## C4H8N2O2Se (P-1), uniaxial strain ε = -1.5% along [010]
r2SCAN+rVV10 results
calculated band gap: 2.53 eV

## CaPtSi3 (Cmmm)
r2SCAN results
density of states within about 0.2 eV of the Fermi level: 0.310 states/eV per atom

## 2H-silver aluminium oxide, shear strain of +1.2% between the [11-20] and [1-100] directions
HSE06 results
calculated smallest direct gap: 4.192 eV
energy relative to the unstrained cell: 0.672 meV/atom
shear stress: 1.322 GPa

## Cs2Li2ZrSe4 (C222)
PBEsol results
hole mass (harmonic mean over directions): 0.986 m_e
shear modulus (Hill average): 10.84 GPa
Young's modulus (Hill average): 26.78 GPa
Poisson's ratio (Hill average): 0.235
longitudinal speed of sound in a polycrystal: 2.763 km/s

## Au5AgP (P4/mmm)
PET-OMat-S (machine-learned potential) results
volume: 18.2 Å³ per atom

## YClAt2 (R3m), constrained to the LaClAt2 lattice
r2SCAN+rVV10 results
remark: doubtful
electron effective mass: 0.80 electron masses

## lonsdaleite (C) (P63/mmc)
r2SCAN results
density: 3.518 g/cm³
mean distance to the nearest neighbour: 1.538 Å
lattice constant a: 2.505 Å
lattice constant c: 4.172 Å
mean distance from the C site to its 4 nearest neighbours: 1.544 Å
measured: a = 2.518, c = 4.183 Å (polycrystal, XRD Rietveld refinement); C (hexagonal diamond (lonsdaleite, 2H), P63/mmc): density 3.52 g/cm³ (theoretical density from lattice constants)

## BaMgSi (P6_3/mmc)
PBEsol results
formation energy: -0.33 eV per atom

## W5RuNi2 (P-4m2)
PET-OMat-S (machine-learned potential) results
elastic constant C44: 71.23 GPa
Poisson's ratio (Hill average): 0.331
longitudinal speed of sound in a polycrystal: 5.060 km/s
transverse speed of sound in a polycrystal: 2.545 km/s
elastic Debye temperature: 347.4 K

## Sc2PtPdGa2 (P-6m2)
OFR2 results
formation energy: -0.97 eV per atom

## TaAg5 (P-62m)
HSE06 results
density of states within about 0.2 eV of the Fermi level: 0.306 states/eV per atom

## BaRh3Sn2 (P6/mmm)
r2SCAN+SOC results
formation energy: -0.58 eV per atom

## Ta3MoC4 (I4/mmm)
AM05 results
density of states within about 0.2 eV of the Fermi level: 0.404 states/eV per atom

## Cd3GeO4 (P1)
HLE17 results
electron effective mass: 0.38 electron masses

## MgTaCo4Ga2 (P4/mmm), uniaxial strain ε = +2.25% along [110]
optB88-vdW results
magnetic moment: 0.12 μB per atom

## Hf2ZrNbS8 (P3m1), uniaxial strain ε = +0.8% along [1-100]
rev-vdW-DF2 results
density of states within about 0.4 eV of the Fermi level: 0.241 states/eV per atom
energy relative to the unstrained cell: 0.539 meV/atom
uniaxial stress, positive in tension: 1.070 GPa

## Sc3RhCo2Ge3 (Amm2)
r2SCAN results
volume: 15.5 Å³ per atom

## Cu2ZnSnS4 (Pmn21)
BLYP results
hole mass (harmonic mean over directions): 0.298 m_e

## EuGaPb (P6_3/mmc)
SevenNet-0 (machine-learned potential) results
remark: without LO-TO splitting
highest zone-center phonon: 146 cm⁻¹

## TiNb3S4Se4 (P3m1), at p = 1.5 GPa
r2SCAN+D3(BJ)-ATM results
magnetic moment: 0.21 μB per atom

## SrCuInS3 (Cmcm), -1.5% uniaxial strain along [001], other dimensions held
HSE06 results
calculated band gap: 1.63 eV

## Sr6Pt2Au (P-31m)
WC results
remark: doubtful: the k-mesh, or the interpolation on it, may be too coarse
density of states within about 0.2 eV of the Fermi level: 0.525 states/eV per atom

## Pt3NiGe4 (Pm)
r2SCAN+rVV10 results
density of states within about 0.2 eV of the Fermi level: 0.287 states/eV per atom

## Ni3Pd2Cu (P-3m1), at p = 3 GPa
r2SCAN results
lattice constant a: 2.623 Å
lattice constant c: 12.42 Å
density: 10.15 g/cm³
mean distance to the nearest neighbour: 2.544 Å
mean distance from the Ni site to its 12 nearest neighbours: 2.594 Å